Computed values

Q: What does GGA-PBE give for the neutral tungsten vacancy (V$_\text{W}$) (site 1 of 2) in W$_2$MoCrN$_4$ (tungsten molybdenum chromium nitride) (space group P3m1) (32-site supercell) (remark: doubtful)?
A: The mean outward shift of the defect site's first shell of neighbours is 0.039 Å and the largest shift of a host atom is 0.220 Å.

In experiments on La3GaBr3 (Pm-3m), the volume is 32.03 Å³/atom (diffraction).
Q: What does GGA-PBE give for La$_3$GaBr$_3$ (lanthanum gallium bromide) (space group Pm$\bar{3}$m)?
A: The volume is 33.4 Å³ per atom.

Task: estimate the GGA-PBEsol result for a (11$\bar{2}$0)-oriented surface of Al$_2$CS (space group P3m1) (5.2 Å thick layer).
Answer: mean distance to the nearest neighbour 1.997 Å, distance between the film's outermost nuclei 3.809 Å and shortest distance between two atoms 1.847 Å

Q: What does r²SCAN+D3(BJ)-ATM give for InGaTe$_2$ (indium gallium telluride) (space group P6$_3$mc)?
A: The hole mass (harmonic mean over directions) is 0.203 m_e.

Task: estimate the GGA-PBEsol result for a (0 1 0)-oriented surface of SnGeO$_4$ (space group Cmmm) (13.1 Å thick layer).
Answer: mean distance to the nearest neighbour 1.933 Å, distance between the film's outermost nuclei 12.47 Å and shortest distance between two atoms 1.850 Å

Task: estimate the PET-MAD-S 1.6 (machine-learned potential) result for germanium-site indium (In$_\text{Ge}$) (site 6 of 11) in Ge$_{11}$Si$_3$ (space group P1) (1-in-22 replacement).
Answer: substitution energy 0.40 eV

Q: What does LDA give for the (010) surface of eta2-AlCu (space group C2/m) (6.0 Å film)?
A: The work function is 4.88 eV.

Task: estimate the r²SCAN+D3(BJ) result for a two-dimensional crystal of orthorhombic SiP (N = 2 layers).
Answer: electron affinity 3.96 eV

Task: estimate the AM05+U result for MgZn$_3$Cd$_2$O$_6$ (magnesium zinc cadmium oxide) (space group Cm) (remark: doubtful: it includes the strain energy of another functional's geometry).
Answer: energy of mixing from MgZn5O6 and MgCd5O6 in the Cm structure 15.42 meV/atom

Task: estimate the GGA-PBE result for nickel-site copper (Cu$_\text{Ni}$) in CrB-type NiB (1-in-12 replacement) (remark: doubtful: it includes the strain energy of another functional's geometry).
Answer: substitution energy 1.32 eV

Q: What does PW91 give for a (11$\bar{2}$0)-oriented surface of Li$_2$TaSbO$_6$ (space group R$\bar{3}$) (5.2 Å thick layer)?
A: The electron affinity is 4.15 eV.

Task: estimate the GGA-PBEsol result for SiGe$_2$N$_4$ (space group I$\bar{4}$2d).
Answer: mean electronic relative permittivity 5.411

Q: What does GGA-PBE give for HfZr4Nb2N7 (space group C2/m)?
A: The density of states within about 0.4 eV of the Fermi level is 0.340 states/eV per atom.

Experiment gives TaSi2 (P6422) a formation enthalpy of -119.3 kJ/mol (298 K).
Task: estimate the GGA-PBEsol result for C40 TaSi$_2$ (space group P6$_4$22).
Answer: formation energy -0.58 eV per atom

Task: estimate the GGA-PBEsol result for arsenic-site germanium (Ge$_\text{As}$) in Na$_2$Mn$_2$AsSb (space group P4mm) (1-in-4 replacement).
Answer: lattice constant a 4.128 Å, lattice constant c 7.324 Å, mean distance from the doped site to its 4 nearest neighbours 2.501 Å and change in volume per atom -0.463 %

Measurements on bulk CuGaS2 (I-42d) find a band gap of 2.43 eV.
Q: What does GGA-PBEsol give for the (110) surface of chalcopyrite CuGaS2 (space group I-42d) (5.6 Å film)?
A: The calculated smallest direct gap is 1.286 eV.

Q: What does GGA-PBEsol give for the (110) surface of Mn (space group Fm-3m) (12.4 Å film) (remark: doubtful)?
A: The density of states within about 0.2 eV of the Fermi level is 1.507 states/eV per atom.

Task: estimate the BLYP result for W substituting for Ti (site 2 of 2) in HfTi2VO8 (space group Pm) (1 in 4) (remark: doubtful: the moment doesn't fit the electron count, so bands are partly filled on this k-mesh).
Answer: net spin moment of the cell 3.75 μB and largest spin moment on one atom 1.158 μB

Task: estimate the PET-OMAD-S (machine-learned potential) result for a two-dimensional crystal of α-SnSe (layer number N = 1) (remark: doubtful: it includes the strain energy of another functional's geometry).
Answer: formation energy -0.34 eV per atom

Q: What does r²SCAN give for a two-dimensional crystal of Ge$_2$Sb$_4$Se$_3$Te$_5$ (space group Cm) (layer number N = 1)?
A: The mean electron effective mass is 0.14 electron masses.

Task: estimate the GGA-PBEsol result for a (0 1 0)-oriented surface of HfZrO$_4$ (hafnium zirconium oxide) (space group P2$_1$/m) (3.6 Å thick layer).
Answer: ionization potential 6.14 eV

Task: estimate the LDA result for a sheet of As2Sb2Se3Te3 (space group Cm) (1 layer).
Answer: calculated band gap 0.39 eV

Q: What does r²SCAN give for a neutral titanium-on-hafnium antisite (Ti$_\text{Hf}$) in Hf$_3$TiN$_4$ (hafnium titanium nitride) (space group Pm$\bar{3}$m) (32-site supercell)?
A: The mean outward shift of the defect site's first shell of neighbours is -0.008 Å and the largest shift of a host atom is 0.051 Å.

Task: estimate the SCAN result for the neutral zirconium vacancy (V$_\text{Zr}$) in AlB2-type ZrB$_2$ (24-site supercell).
Answer: density of states within about 0.4 eV of the Fermi level 0.171 states/eV per atom